Q: What does r2SCAN+rVV10 give for monoclinic ordered WSe1.5S0.5 (Cm, no. 8)?
A: The volume is 20.1 Å³ per atom.

Q: What does MACE-MPA-0 (machine-learned potential) give for trigonal Zr10AlPb6Sn (P-31m, no. 162) (uniaxial strain ε = +2.25% along [11-20])?
A: The volume is 23.2 Å³ per atom.

Q: What does r2SCAN+rVV10 give for CuGeO2 (P4/nmm)?
A: The density of states within about 0.2 eV of the Fermi level is 0.256 states/eV per atom.

Task: estimate the GGA-PBEsol result for hcp Rh (P63/mmc) (at 6 GPa).
Answer: volume 13.3 Å³ per atom
Measurements on Rh (Fm-3m) at ambient pressure find a volume of 13.75 Å³/atom (diffraction).

Task: estimate the GGA-PBEsol result for rhombohedral ordered InGa0.5Al0.5O3 (R3, no. 146) (uniaxial strain ε = -0.75% along [1-100]).
Answer: energy relative to the unstrained cell 0.529 meV/atom and uniaxial stress, positive in tension -1.954 GPa

Task: estimate the PBE0@PBE result for GaAlPSb (Pmm2) (+2.25% shear strain between [010] and [001]) (remark: doubtful: the step to a band edge, which was taken from another method's bands, may not hold here).
Answer: calculated band gap 1.55 eV

Q: What does DFT-LDA give for a two-dimensional structure of NbTe2?
A: The work function is 5.22 eV.

Q: What does PET-OMat-S (machine-learned potential) give for ReO3-type AlF3 (uniaxial strain ε = +3% along [001])?
A: The energy relative to the unstrained cell is 8.823 meV/atom and the uniaxial stress, positive in tension is 7.573 GPa.

Task: estimate the DFT-LDA result for tetragonal Li5InN2Te (P4/mmm, no. 123).
Answer: calculated smallest direct gap 0.941 eV

Q: What does SevenNet-0 (machine-learned potential) give for monoclinic GeSiN2O (P21, no. 4) (-3% equibiaxial strain in (100))?
A: The volume is 12.6 Å³ per atom.

Task: estimate the WC result for a two-dimensional structure of Hf2VSe6 (in-plane εxx = εyy = -0.5%).
Answer: density of states within about 0.2 eV of the Fermi level 0.524 states/eV per atom, spin polarisation near the Fermi level 83.32 % and largest spin moment on one atom 1.201 μB

Task: estimate the PBE+D3(BJ) result for hexagonal ordered W0.5Mo0.5Se2 (P-6m2, no. 187) (uniaxial strain ε = -2.25% along [0001]) (remark: doubtful).
Answer: static permittivity 14.7